Computed values

compound & symmetry & case & measured & method & remark & result \\
\hline
BaSrTi2O6 & Fm-3m & -1.5% biaxial strain in the (001) plane & - & DFT (LDA) & - & ρ 5.910 g/cm³; average distance from each atom to its closest neighbor 2.095 Å; minimum distance from Ti to its nearest neighbors 1.925 Å; maximum distance from Ti to its first-shell neighbors 1.974 Å; ε_zz (z normal to the (001) plane) 1.005 % \\
NbTaAl4 & Imma, no. 74 & - & - & DFT-PBE & - & cell volume per atom 16.3 A^3/atom \\
CoVO3F2 & Cmcm, no. 63 & - & - & DFT-r2SCAN & - & magnetization M 0.57 μB per atom \\
MgIn2HfO6 & P-3m1, no. 164 & uniaxial strain ∥ [11-20]: +2.25% & - & DFT-r2SCAN & - & lowest zone-center optical phonon frequency (negative if imaginary) 66.93 cm⁻¹; average ε_∞ 4.346; orientationally averaged refractive index in the long-wavelength limit 2.085 \\
PbSiGe2 & P-4m2, no. 115 & in the SnSiGe2 lattice & - & DFT-r2SCAN & without LO-TO splitting & highest optical phonon frequency at Γ 376 cm⁻¹ \\
LuRu2Si2 & I4/mmm, no. 139 & in the LaRu2Si2 lattice & - & DFT-PBEsol & - & electronic DOS in a window of about ±0.2 eV centered on the Fermi energy 0.528 states/eV per atom; unscreened plasma energy averaged over polarisation directions 4.420 eV; ω_p (basal plane) 4.012 eV; ħω_p,c 5.140 eV; mean ρ_0 × λ over crystal directions 13.85 10⁻¹⁶ Ω m²; in-plane ρλ product 16.57 10⁻¹⁶ Ω m² \\
LiCuCl2 & P4/mmm, no. 123 & - & - & PBE+D3 & - & computed minimum direct band gap 1.463 eV \\
TiMoRu2 & P4/mmm, no. 123 & - & - & WC & - & E_f -0.26 eV/atom \\
Ga2SiTe & P3m1, no. 156 & (0001)-plane biaxial strain: +1% & - & PBE+D3(BJ) & - & unit-cell edge length a 4.191 Å; cell parameter along the c axis 6.904 Å; ρ 4.666 g/cm³; average distance from each atom to its closest neighbor 2.504 Å; minimum distance from Te to its nearest neighbors 2.742 Å; maximum distance from Te to its first-shell neighbors 2.860 Å \\
HfZr3O8 & C222, no. 21 & - & - & r²SCAN+D3(BJ)-ATM & doubtful: it includes the strain energy of another functional's geometry & E_f -3.73 eV/atom \\
PbGe2S3 & Immm, no. 71 & - & - & MACE-MPA-0 (machine-learned potential) & without LO-TO splitting & highest optical phonon frequency at Γ 209 cm⁻¹ \\
ZnAl2SiO6 & I4/m, no. 87 & - & - & r²SCAN+D3(BJ) & - & E_f -2.15 eV/atom \\
Sr4As2O & I4/mmm, no. 139 & - & - & DFT-PBE & - & shear modulus (VRH average) 32.12 GPa; Young's modulus (Voigt–Reuss–Hill average) 78.38 GPa; C11 102.2 GPa; C12 17.17 GPa; C13 23.48 GPa \\
NaCu3F7 & C2/c, no. 15 & (010)-plane biaxial strain: -1.5% & unstrained NaCu3F7 (C2/c): volume = 12.06 Å³/atom (diffraction) & DFT-PBE & doubtful & cell volume per atom 12.6 A^3/atom \\
NbMoC & P4/nmm, no. 129 & - & - & MACE-MPA-0 (machine-learned potential) & - & K_0 281 GPa \\
Fe4PtNi3 & Cmmm, no. 65 & uniaxial strain ∥ [010]: +1% & - & DFT-PBE & - & magnetization M 1.63 μB per atom \\
Cd2GeSiO6 & R3, no. 146 & uniaxial strain ∥ [0001]: +2.4% & - & r²SCAN+rVV10 & - & strain-induced change in total energy 4.246 meV/atom; uniaxial stress (+ tensile, − compressive) 5.281 GPa \\
NiGaZn2 & P4/mmm, no. 123 & - & - & DFT-PBEsol & - & electronic DOS in a window of about ±0.2 eV centered on the Fermi energy 0.392 states/eV per atom \\
SiGe & P2_1/m, no. 11 & (001)-plane biaxial strain: +1% & - & DFT-PBEsol & - & unit-cell edge length a 5.589 Å; unit-cell parameter b 3.962 Å; cell parameter along the c axis 7.812 Å; ρ 3.867 g/cm³; average distance from each atom to its closest neighbor 2.382 Å; minimum distance from Si to its nearest neighbors 2.356 Å \\
Cd & R-3m, no. 166 & - & Cd (P63/mmc): bulk modulus = 47.1 GPa & optB88-vdW & - & K_0 48 GPa \\
CaZn3O4 & Amm2, no. 38 & - & - & SevenNet-l3i5 (machine-learned potential) & - & K_0 99 GPa \\
HgCdSTe & R3m, no. 160 & - & - & PET-OMat-S (machine-learned potential) & - & C44 6.27 GPa \\
Ga3N2P & Amm2, no. 38 & - & - & PBE+D3(BJ)+SOC & doubtful: it includes the strain energy of another functional's geometry & E_f 0.06 eV/atom \\
PdPt2Co3O6 & C2/m, no. 12 & at 4 GPa & - & PET-OMat-S (machine-learned potential) & - & cell volume per atom 10.3 A^3/atom \\